Computed values

Compound  Space group  Functional  Remark  Volume [Å³ per atom]  observed
SrAu6Si  R-3m  PBEsol  -  21.0  -
wolframite-type ScNbO<sub>4</sub>  -  HSE06  -  11.6  -
orthorhombic AgGaS<sub>2</sub>  -  PBEsol  -  21.0  AgGaS2 (I-42d): volume 21.15 Å³/atom (diffraction)
Rb2RhF6  P-3m1  PBEsol  -  16.1  -
BaReF<sub>6</sub>  #166  r2SCAN  -  14.9  -
Sr2Sc2Ag2TeSe5  Cm  PBEsol  -  23.9  -
RhAl<sub>3</sub>S<sub>6</sub>  #148  r2SCAN  -  17.5  -
Bi<sub>4</sub>TeSe<sub>3</sub>S<sub>2</sub>  #8  HSE06+D3  -  29.0  -
Cs<sub>2</sub>Ru<sub>4</sub>AsP<sub>3</sub>  #38  PBEsol  -  22.5  -
La<sub>2</sub>Fe<sub>2</sub>P<sub>2</sub>N  #12  PET-OMat-S (machine-learned potential)  -  16.7  -
TiPtSe<sub>3</sub>Te  #8  rev-vdW-DF2  -  22.9  -
AlInGa4Te3S3  No. 8  r2SCAN+D3(BJ)  -  26.1  -
LiAg4Zn4  I4/mmm  PBEsol  -  14.9  -
ScTi<sub>2</sub>Zn<sub>6</sub>  #191  PBEsol  -  15.2  -
In<sub>3</sub>GaV<sub>4</sub>O<sub>16</sub>  #5  PET-MAD-S 1.6+D3(BJ) (machine-learned potential)  -  10.6  -
Sr<sub>4</sub>CdInAg<sub>8</sub>Ga<sub>6</sub>  #121  PET-OMat-S (machine-learned potential)  -  23.3  -
Y<sub>6</sub>SiTe<sub>3</sub>Se<sub>2</sub>  #12  HSE06  -  26.6  -
BaScCuSe<sub>3</sub>  #11  HSE06  -  25.1  -
PtNi<sub>3</sub>B<sub>2</sub>  #42  PBEsol  -  9.5  -
Ga<sub>4</sub>PBi<sub>3</sub>  #215  rSCAN  -  28.8  -
LaYPS  R3m  MACE-MPA-0 (machine-learned potential)  -  24.2  -
Zr<sub>2</sub>Ta<sub>3</sub>Fe  #166  r2SCAN  -  18.6  -
ZrO2  P42/nmc  r2SCAN  doubtful: two programs disagree under PBEsol  11.3  volume 11.16 Å³/atom (diffraction)
MgScPtAu  #216  r2SCAN+SOC  -  17.4  -